| Formula | Symmetry | System | Theory | Remark | Result | expt. |
|---|---|---|---|---|---|---|
| AlSc2YN4 | Pmmm | - | HSE | - | computed band gap 1.22 eV | - |
| Ga4CdO7 | C2/c | - | MACE-MPA-0 (machine-learned potential) | - | bulk modulus 100 GPa | - |
| Sb3Ga3N5As | P3m1 | - | GGA-PBEsol | - | formation energy 0.23 eV per atom | - |
| Pt3Ru | Pm-3m | - | PBEsol+SOC | - | density of states within about 0.2 eV of the Fermi level 1.538 states/eV per atom | - |
| NbRuCoGa | F-43m | on the lattice of NbRuCoAl | WC | - | density of states within about 0.2 eV of the Fermi level 0.549 states/eV per atom; mean Fermi velocity 2.586 10⁵ m/s; spin polarisation near the Fermi level 79.01 %; largest spin moment on one atom 0.833 μB | - |
| NaCN | R3m | - | HSE | doubtful | hole mass (harmonic mean over directions) 5.635 m_e | - |
| Nb4Ti2ZrHfGe4 | Amm2 | +2% axial strain in the [100] direction | GGA-PBEsol | - | density of states within about 0.4 eV of the Fermi level 0.567 states/eV per atom; energy relative to the unstrained cell 5.628 meV/atom; uniaxial stress, positive in tension 5.323 GPa | - |
| ZnBeCu4Ge2Se6Te2 | Pm | ε_biax = -0.8% in the (001) plane | r²SCAN | - | lattice constant a 6.890 Å; lattice constant b 7.813 Å; lattice constant c 6.990 Å; density 5.647 g/cm³; mean distance to the nearest neighbour 2.385 Å; shortest distance from Cu to its first shell of neighbours 2.382 Å | - |
| Al2W3Ti3C4 | P3m1 | - | MACE-MPA-0 (machine-learned potential) | - | volume 12.2 Å³ per atom | - |
| Ga3In3P5As | P3m1 | -2% axial strain in the [1-100] direction | r²SCAN | - | computed band gap 0.97 eV | - |
| 3R graphite (C) | - | +2% axial strain in the [0001] direction | r²SCAN+rVV10 | - | volume 8.9 Å³ per atom | unstrained C (R-3m): volume 8.74 Å³/atom (diffraction) |
| CuNi2Co7 | P3m1 | -3.6% axial strain in the [0001] direction | CHGNet 0.3.0 (machine-learned potential) | - | energy relative to the unstrained cell 9.084 meV/atom; uniaxial stress, positive in tension -7.978 GPa | - |
| Sn4Si3Ge | P3m1 | - | optB88-vdW | doubtful: the gap is so narrow that the bands may be crossed or inverted | computed band gap 0.10 eV | - |
| NbAsP | P2/c | - | r²SCAN | - | formation energy -0.68 eV per atom | - |
| Al2S3 | Imm2 | - | GGA-PBEsol | - | hole mass (harmonic mean over directions) 1.067 m_e | - |
| Ni4PdCoPt2Si4 | Pmm2 | - | HSE | - | density of states within about 0.4 eV of the Fermi level 0.211 states/eV per atom | - |
| Mg2Ge2As3P | C2 | - | r²SCAN | - | electron effective mass 0.13 electron masses | - |
| HfNbCoGe2 | C2/m | +2% biaxial strain in the (001) plane | r²SCAN | - | computed band gap 0.00 eV | - |
| NiTaNb2W4 | C2/m | -2% biaxial strain in the (001) plane | r²SCAN | - | longest distance from Ta to its first shell of neighbours 2.791 Å; strain normal to the (001) plane 1.985 % | - |
| MgAlInGeO6 | R3 | on the lattice of MgAlInSnO6 | GGA-PBEsol | - | computed band gap 2.36 eV | - |
| GaFeRbF6 | P312 | - | GGA-PBEsol | - | computed band gap 0.15 eV | - |
| CuAg | P4/mmm | - | GGA-PBEsol | - | computed band gap 0.00 eV | - |
| AlAg2NaCl6 | Fm-3m | - | r²SCANh | - | computed band gap 2.92 eV | - |
| PtCo2La6 | P-31m | keeping the La6Co2Ni lattice | r²SCAN | - | mean distance to the nearest neighbour 2.762 Å; mean distance from the Pt site to its 6 nearest neighbours 2.905 Å | - |
| AuMnAgAsTe4 | I-4 | - | GGA-PBEsol | - | volume 30.3 Å³ per atom | - |
| BiSbSeTe2 | - | 2D slab | GGA-PBEsol | - | lattice constant a 4.217 Å; mean distance to the nearest neighbour 2.962 Å; height between the outermost atoms 7.299 Å | - |
| AuCN | P6mm | - | r²SCAN+D3(BJ) | - | onset of strong absorption (10 per μm) 1.922 eV; reflectance at 589 nm 23.47 %; refractive index at 589 nm 2.763; extinction coefficient at 589 nm 0.531; refractive index at 193 nm 2.172; extinction coefficient at 193 nm 1.151 | - |
| PtSnS4 | P-4m2 | +2% axial strain in the [001] direction | GGA-PBEsol | - | energy relative to the unstrained cell 1.382 meV/atom; uniaxial stress, positive in tension 1.074 GPa | - |
| Sr3Ga | P4/mmm | - | HSE | doubtful | mean Fermi velocity 4.130 10⁵ m/s | - |
| NiPd2Fe4Mn | P4/mmm | +2.4% axial strain in the [100] direction | PET-OMat-S (machine-learned potential) | - | energy relative to the unstrained cell 5.851 meV/atom; uniaxial stress, positive in tension 5.944 GPa | - |
| KAs4N3O6 | P6/mmm | - | rev-vdW-DF2 | - | formation energy -1.01 eV per atom | - |
| Sc2SiSe | R-3m | - | optB86b-vdW | - | computed band gap 0.00 eV | - |